DFT-PBEsol run on orthorhombic Mo1 Nb6 Pt3 W2 in Immm finished: V/N = 16.4 Å^3/atom
GFN1-xTB (tight binding) run on Pb4SSe2Te in R3m, -1.5% biaxial strain in the (11-20) plane finished: V/N = 25.8 Å^3/atom
HISS run on tetragonal Al2 Cu1 Sc1 in P4/mmm finished: V/N = 16.4 Å^3/atom
PET-OMAD-S (machine-learned potential) run on orthorhombic tellurium(IV) oxide in Fdd2 finished: V/N = 15.4 Å^3/atom [observed: TeO2 (P41212): volume 14.70 Å³/atom (diffraction)]
PET-OMat-S+D3(BJ) (machine-learned potential) run on monoclinic barium triselenide in C2/m finished: V/N = 28.8 Å^3/atom [observed: BaSe3 (P-421m): volume 28.15 Å³/atom (diffraction)]
PET-OMat-S (machine-learned potential) run on cubic Hf3 Sb1 in Pm-3m finished: V/N = 21.7 Å^3/atom
HSE06+D3(BJ) run on monoclinic S5 Se1 Zr3 in Cm finished: V/N = 21.8 Å^3/atom
PET-OMat-S (machine-learned potential) run on monoclinic B1 In2 N4 Sc1 in C2/m finished: V/N = 11.2 Å^3/atom
PBEsol+U run on anatase titania in I4₁/amd, +1.5% strain applied along the [100] axis finished: V/N = 11.7 Å^3/atom [observed: unstrained TiO2 (I41/amd): volume 11.35 Å³/atom (298 K, diffraction)]
DFT-r2SCAN run on BaRuIrGe2 in I-4m2 finished: V/N = 21.0 Å^3/atom
DFT-HSE06 run on A15 trichromium silicide, (111)-plane biaxial strain: -3% finished: V/N = 10.6 Å^3/atom [observed: unstrained Cr3Si (Pm-3n): volume 11.81 Å³/atom (diffraction)]
DFT-PBEsol run on trigonal Bi1 In4 in P-3m1, -1.6% strain applied along the [1-100] axis finished: V/N = 26.8 Å^3/atom
DFT-PBEsol run on rhombohedral Na3 P1 S3 in R3m finished: V/N = 21.4 Å^3/atom
PET-OMAD-S (machine-learned potential) run on tetragonal Ge2 Hf1 Si2 W1 in P4mm finished: V/N = 15.3 Å^3/atom
PBEsol+D3(BJ) run on hexagonal Ga2 S1 Te1 in P6₃mc, (0001)-plane biaxial strain: +0.8% finished: V/N = 25.0 Å^3/atom
rVV10 run on 1T-titanium(IV) selenide finished: V/N = 22.4 Å^3/atom [observed: volume 21.80 Å³/atom (diffraction)]